Within PBEsol, orthorhombic perovskite Cl₃CsPb (in the CsPbBr₃ lattice) is found to have a calculated band gap of 3.1 eV. Within PBEsol, W2BSi [P-6m2] (remark: without LO-TO splitting) is found to have a top optical phonon of 699 cm-1. Ga3AlP4 [P3m1] was studied in PBEsol, where its hole mass (harmonic mean over directions) equals 0.286 m_e. NiPdPt₂Si₄ [Pm] (at a pressure of 12 GPa) was studied in LDA, where its density of states within about 0.2 eV of the Fermi level equals 0.243 states/eV per atom. CuNiRu₂ [Cm] was studied in LDA, where its density equals 11.25 g/cm³, its mean distance to the nearest neighbour equals 2.489 Å, its lattice constant a equals 9.154 Å, its lattice constant b equals 2.641 Å, its lattice constant c equals 4.392 Å and its β of the conventional cell equals 115.6 °. PbC3O8 [Cmmm] was studied in PBE (remark: without LO-TO splitting), where its top optical phonon equals 1262 cm-1. B₂Mo₅Si (T2) (at a pressure of 15 GPa) was studied in PBEsol, where its volume equals 12 Å³/atom. In experiments on B2Mo5Si (I4/mcm) at ambient pressure, the volume is 12.47 Å³/atom (diffraction). FeNi₂Pt [P3m1] was studied in RPBE, where its volume equals 13 Å³/atom.